Formula	Symmetry	System	Functional	Remark	Result	observed
In3AlO6	R3	neutral In vacancy (site 3 of 3), 40-atom cell	LDA	-	net magnetic moment of the simulation cell (spin only) 2.999 μB; maximum site-projected spin moment 0.296 μB	-
beta-silicon nitride	-	(0001) surface, 4.3 Å slab	HSE06@PBE	-	calculated band gap 2.67 eV	bulk Si3N4 (amorphous): band gap 5.0 eV (298 K)
B1 cesium iodide	-	-	PBEsol	-	calculated band gap 3.91 eV	CsI (Pm-3m): band gap 6.37 eV
WMo	C2/m	Ta incorporated on the W sublattice (next to 4 Mo and 4 W), site fraction 1/12	SevenNet-l3i5 (machine-learned potential)	-	substitutional energy -0.55 eV	-
ZrNCl	R-3m	-	PBE+D3(BJ)	-	lattice parameter a 3.602 angstrom; lattice parameter c 27.53 angstrom; mass density 4.533 g/cm3; mean distance to the closest neighbouring atom 2.335 angstrom; mean layer spacing 9.176 angstrom	a = 3.605, c = 27.672 Å (single crystal, single-crystal X-ray diffraction)
AuCuBi	P4/nmm	(100) surface, 6.3 Å slab	PBE	doubtful: it includes the strain energy of another functional's geometry	surface energy per unit area 0.63 J/m2	-
Fe4Si3Ge	R3	-	B3LYP	-	calculated largest gap near EF 1.706 eV; calculated E_gap (HOMO-LUMO) 1.706 eV	-
BaSrNb₂O₆	P4/mmm	-	SevenNet-0 (machine-learned potential)	-	aggregate shear-wave velocity VS 3.428 km/s; Debye temperature from elastic constants 473.9 K	-
CaCH₂O₃Cl	C2/m	Te incorporated on the Cl sublattice, site fraction 1/4	PBE	-	calculated largest gap near EF 1.718 eV; calculated E_gap (HOMO-LUMO) 0.248 eV	-
GdAl₂GaO₆	Cm	-	MACE-MPA-0 (machine-learned potential)	-	incompressibility 143 GPa	-
InSb3Se3Te3	-	neutral Te-on-Se antisite (site 2 of 3) in a sheet, 20-atom cell	HSE06@PBE	-	calculated largest gap near EF 0.805 eV; calculated E_gap (HOMO-LUMO) 0.805 eV	-
Pb₃S₂Se	I4/mmm	I incorporated on the S sublattice, site fraction 1/10	PBEsol	-	lattice parameter a 4.258 angstrom; lattice parameter c 18.08 angstrom; mean dopant-site bond length (CN = 6) 3.268 angstrom; relative change in volume per atom 2.556 %	-
GaAlSb₂	P3m1	(112̄0) surface, 8.7 Å slab	PBEsol	-	surface energy per unit area 0.53 J/m2	-
MgHgI4	P21/m	-	PBE+D3(BJ)	-	lattice parameter a 8.662 angstrom; unit-cell edge length b 4.355 angstrom; lattice parameter c 13.36 angstrom; mass density 5.101 g/cm3; mean distance to the closest neighbouring atom 2.771 angstrom; conventional unit-cell parameter β 108.9 deg	-
NiClI	R3m	isolated sheet, 3 monolayers	optB88-vdW	-	energy of cleavage 0.42 J/m2	-
HfWO₄	Cmmm	(010) surface, 6.9 Å slab	r²SCAN	-	density of states within about 0.2 eV of the Fermi energy 0.398 states/eV per atom	-